DFT results

Crystal & Space group & Case & Functional & Remark & Result & expt. \\
\hline
A15 Ti$_3$Ir & - & - & r²SCAN & - & a-axis length 4.995 Å & a = 5.012 Å (experimental value quoted from ICSD 641115) \\
Zr$_3$Sn & Pm$\bar{3}$m & - & PET-OMAD-S (machine-learned potential) & - & mean atomic volume 21.3 Å³ per atom & Zr3Sn (Pm-3n): volume 22.31 Å³/atom (diffraction) \\
Cd$_3$SeTe$_2$ & Cm & neutral Se vacancy (site 2 of 2), 36 atoms per supercell & HSE06 & - & calculated widest gap in the density of states around E$_F$ 1.759 eV; calculated occupied-unoccupied gap 1.759 eV & - \\
CuTa$_2$O$_6$ & Immm & W atom occupying a Ta lattice site, site fraction 1/8 & GGA-PBEsol & - & total spin moment per cell 3 μ_B; highest spin moment of any atom 0.485 μ_B & - \\
rock salt PbSe & Fm$\bar{3}$m & Ru atom occupying a Pb lattice site, site fraction 1/16 & GGA-PBEsol & - & energy of substitution 2.93 eV & - \\
Sr4AlGa5 & Amm2 & - & BLYP & doubtful: it includes the strain energy of another functional's geometry & Sr$_2$Ga$_3$–Sr$_2$Al$_3$ mixing energy (Cmcm endmembers as reference) -9.305 meV/atom & - \\
Y2NiPdAs2 & Pmc21 & - & MS0 & doubtful & E$_f$ -1.19 eV per atom & - \\
Mg$_2$PN$_3$ & Cmc2$_1$ & In atom occupying a P lattice site, site fraction 1/8 & mBEEF & - & calculated widest gap in the density of states around E$_F$ 3.321 eV; calculated occupied-unoccupied gap 0.115 eV & undoped Mg2PN3 (Cmc21): band gap 5.3 eV (powder, N K-edge X-ray emission and absorption spectroscopy) \\
cubic CaSiO$_3$ perovskite & Pm$\bar{3}$m & Co atom occupying a Ca lattice site, site fraction 1/7 & GGA-PBEsol & doubtful: the cell's symmetry or starting geometry may have kept it from a lower structure & energy of substitution 7.73 eV & - \\
WMoSe$_4$ & R3m & neutral Se antisite on the Mo site, 24 atoms per supercell & TASK & doubtful: the moment doesn't fit the electron count, so bands are partly filled on this k-mesh & total spin moment per cell 0.634 μ_B; highest spin moment of any atom 0.470 μ_B & - \\
Sc$_2$PAs & R$\bar{3}$m & neutral P vacancy, 28 atoms per supercell, pure elements as reference & r2SCAN+D3(BJ) & - & E$_{form}$ 3.64 eV & - \\
CsRb$_4$F$_5$ & C2/m & (0 1 0) facet, film thickness 6.0 Å & r²SCAN & - & surface energy 0.38 J m⁻² & - \\